We ran HSE06 on hexagonal LaCO<sub>3</sub>F (space group #189) and found that its calculated band gap is 6.84 eV.
We ran PET-OMat-S (machine-learned potential) on tetragonal Cu<sub>3</sub>AuAl<sub>4</sub> (space group #123) (remark: doubtful: it relaxed to a cell whose proportions differ from the given one's by over 8%) and found that its elastic constant C11 is 138.5 GPa, its elastic constant C12 is 120.1 GPa, its elastic constant C13 is 103.9 GPa, its elastic constant C33 is 113.3 GPa and its elastic constant C44 is -6.32 GPa.
Experiment gives unstrained NbAs2 (C2/m) a band gap of 0 eV (a metal, no gap). We ran optPBE-vdW on monoclinic NbAs<sub>2</sub> (space group #12) (+1% biaxial strain in the (001) plane) and found that its calculated band gap is 0.00 eV.
When Tl2CdSnTe4 (space group I-42m) is calculated with HSE06 (remark: doubtful: it includes the strain energy of another functional's geometry), the formation energy is -0.27 eV/atom.
When monoclinic MgZnSi<sub>2</sub>As<sub>4</sub> (space group #7) is calculated with LDA, the electron effective mass is 0.29 m_e.
When monoclinic Sn<sub>2</sub>SiGe<sub>5</sub> (space group #8) (+1% biaxial strain in the (001) plane) is calculated with PBEsol, the lowest optical phonon at the zone centre (negative if imaginary) is 44.90 cm⁻¹.
When Bi4S4I3Cl (space group Cm) is calculated with rVV10, the formation energy is -0.68 eV/atom.
When Zn6MgS6Se (space group R3m) is calculated with PBEsol, the hole mass (harmonic mean over directions) is 0.401 m_e.
When orthorhombic V<sub>6</sub>Mo<sub>3</sub>Ti<sub>2</sub>Cr (space group #71) is calculated with r2SCAN, the volume is 14.2 Å³/atom.
We ran HSE06 on monoclinic Sc<sub>2</sub>SnSe<sub>3</sub>S (space group #8) and found that its formation energy is -1.52 eV/atom.
We ran PBEsol on ThCr2Si2-type SrCo<sub>2</sub>Si<sub>2</sub> (+1% biaxial strain in the (001) plane, other dimensions held) and found that its density of states within about 0.2 eV of the Fermi level is 0.522 states/eV per atom, its energy relative to the unstrained cell is 2.909 meV/atom and its mean in-plane stress, positive in tension is 2.660 GPa.
We ran PET-OMat-S+D3(BJ) (machine-learned potential) on CsNaHgSe2 (space group I-4m2) and found that its lowest optical phonon at the zone centre (negative if imaginary) is 45.77 cm⁻¹.
We ran rVV10 on orthorhombic WVS4 (space group Amm2, #38) (in the unit cell of NbWS4) and found that its density of states within about 0.2 eV of the Fermi level is 0.310 states/eV per atom, its spin polarisation near the Fermi level is -68.75 % and its largest spin moment on one atom is 0.811 μB.
We ran SCAN0 on tetragonal Si<sub>4</sub>C<sub>3</sub>Ge (space group #121) and found that its calculated smallest direct gap is 1.654 eV.
We ran r2SCAN on orthorhombic Hf<sub>2</sub>MoSi<sub>6</sub> (space group #21) and found that its electron-phonon coupling constant λ is 0.269 and its electrons' mean free path at 300 K is 13.56 nm.
When monoclinic Y<sub>6</sub>Zn<sub>4</sub>AlGa (space group #12) is calculated with PBEsol, the density of states within about 0.4 eV of the Fermi level is 0.789 states/eV per atom, the shear modulus (Hill average) is 38.81 GPa, the Young's modulus (Hill average) is 97.81 GPa, the highest zone-centre vibration of the computed cell is 250.6 cm⁻¹, the energy of mixing from Y3Zn2Ga and Y3Zn2Al in the P-3m1 structure is -0.260 meV/atom and the Poisson's ratio (Hill average) is 0.260.
When trigonal Zr<sub>2</sub>SnPtS<sub>8</sub> (space group #156) is calculated with r²SCAN+D3(BJ), the density is 4.805 g/cm³, the mean distance to the nearest neighbour is 2.519 Å, the lattice constant a is 3.632 Å, the lattice constant c is 22.77 Å and the mean distance from the S site to its 3 nearest neighbours is 2.519 Å.
We ran MACE-MPA-0 (machine-learned potential) on monoclinic Sr<sub>2</sub>Ca<sub>2</sub>Mg<sub>2</sub>Sb<sub>3</sub>As (space group #8) and found that its elastic Debye temperature is 247.3 K.
When hexagonal RbBC (space group #194) is calculated with PBEsol, the bulk modulus is 122 GPa.
We ran r2SCAN on tetragonal MnAgZnIn (space group #99) (-1.5% uniaxial strain along [110]) (remark: without LO-TO splitting) and found that its highest zone-center phonon is 196 cm-1.
When Rb2CaThO4 (space group P2/m) (+3.6% biaxial strain in the (010) plane) is calculated with PBEsol, the energy relative to the unstrained cell is 18.99 meV/atom and the mean in-plane stress, positive in tension is 4.418 GPa.
When tetragonal MgZrGa<sub>6</sub> (space group #123) is calculated with MACE-MPA-0 (machine-learned potential), the elastic constant C44 is 23.58 GPa, the Poisson's ratio (Hill average) is 0.359, the longitudinal speed of sound in a polycrystal is 4.104 km/s, the transverse speed of sound in a polycrystal is 1.924 km/s and the elastic Debye temperature is 247.0 K.
We ran PBEsol on CsCdBiCl6 (space group P312) (remark: doubtful) and found that its hole mass (harmonic mean over directions) is 9.233 m_e.
We ran EAM (force field) on L12 PdAu<sub>3</sub> and found that its energy relative to the Pmm2 structure is -6.700 meV/atom.
We ran HSE06 on tetragonal Sr<sub>2</sub>MnO<sub>2</sub>Cl<sub>2</sub> (space group #139) (-1.6% uniaxial strain along [001]) and found that its volume is 18.6 Å³/atom.
We ran HSE06 on MgGa2SnN4 (space group I-42m) and found that its calculated band gap is 2.41 eV.
We ran optPBE-vdW on monoclinic SrTiF<sub>5</sub> (space group #15) and found that its magnetic moment is 0.14 μB/atom.
Experiment gives Ca2Nb2O7 (phase not stated) a band gap of 4.3 eV (powder). When monoclinic Ca<sub>2</sub>Nb<sub>2</sub>O<sub>7</sub> (space group #12) is calculated with HSE06, the calculated band gap is 5.67 eV.
We ran r²SCAN+SOC on orthorhombic ScCoIr<sub>2</sub>B<sub>2</sub> (space group #66) (-2% biaxial strain in the (010) plane) and found that its density of states within about 0.4 eV of the Fermi level is 0.396 states/eV per atom, its energy relative to the unstrained cell is 14.18 meV/atom and its mean in-plane stress, positive in tension is -9.811 GPa.
When TiRh2Ge2 (space group I4/mmm) is calculated with r2SCAN, the volume is 15.9 Å³/atom.
We ran vdW-DF3-opt1 on rhombohedral Sn<sub>9</sub>C (space group #160) and found that its volume is 31.3 Å³/atom.
When CaFeOS (space group Cmc21) is calculated with PBEsol, the formation energy is -1.67 eV/atom.